At the DFT-r2SCAN level, Ag₅Zn₃ in Amm2 shows a ρ of 9.487 g cm⁻³, a mean distance to the closest neighbouring atom of 2.745 Å, an a of 2.882 Å, a lattice constant b of 5.762 Å, a unit-cell parameter c of 15.51 Å and an average distance from the Zn site to the atoms in its nearest-neighbour shell of 2.777 Å.
According to DFT-PBEsol, pentlandite-type Co₉Se₈ has an average DOS within approximately ±0.4 eV of the Fermi level of 0.537 states/eV per atom.
At the DFT (LDA) level, ordered Mg₀.₂Zn₀.₈Se₀.₂Te₀.₈ in R3m (remark: doubtful: it includes the strain energy of another functional's geometry) shows an E_f of -0.4 eV atom⁻¹.
At the DFT-r2SCAN level, LiAg₆Al in P4/mmm (remark: doubtful) shows an average DOS within approximately ±0.2 eV of the Fermi level of 0.225 states/eV per atom.
At the LDA (VWN) level, MgGeO₂ in I4mm shows a hole conductivity effective mass (directional harmonic mean) of 1.021 m₀.
According to MACE-MPA-0 (machine-learned potential), Cs₂SnO₂ in P1̄ (remark: without LO-TO splitting) has an ω_max(Γ) of 509 cm-1.
At the MS2 level, SrAlGeH in P3m1 (+2% biaxial strain in the (10-10) plane, other dimensions held) shows a CBM effective mass of 0.26 m₀.
In experiments on unstrained C18H10Cl2O2S2 (P-1), the optical gap is 2.08 eV (295 K, optical spectroscopy). At the HSE06+D3 level, C18H10Cl2O2S2 in P-1 (+1.5% uniaxial strain along [100], other dimensions held) shows a computed lowest direct band-gap energy E_dir of 2.097 eV, a ΔE vs. the undeformed cell of -0.061 meV per atom and a uniaxial stress (tension positive) of 0.169 GPa.
At the DFT-HSE06 level, Na2MgHgF6 in R3 (R3 order with 46% unlike pairs) shows an atomic volume of 14 Å^3/atom.
At the OFR2 level, CoPd₃Ge₂ in P3m1 shows a computed energy band gap of 0.0 eV.
At the mBJ level, MnZnGa₄O₈ in F4̄3m shows a magnetization M of 0.4 μB per atom.
According to DFT-HSE06, Cd3HgS2Se2 in R3m has a computed energy band gap of 1.2 eV.
At the HISS level, Y₂Mn₃OsSi₄ in P4̄m2 shows a magnetization M of 1.2 μB per atom.
According to PBEsol+DMFT, AgTiSnS₄ in Imma has a highest long-lived on-site d-electron moment in the paramagnetic (PM) phase of 0.226 Bohr magnetons, a largest instantaneous d-shell moment m_inst of 1.485 Bohr magnetons and a quasiparticle mass enhancement of 1.186.
According to N12-SX, Mg₃MnO₄ in Cmmm has a maximum atom-resolved spin moment of 4.443 Bohr magnetons.
At the DFT-PBEsol level, Sr₂SnTe₃ in P3̄m1 shows a computed lowest direct band-gap energy E_dir of 1.263 eV.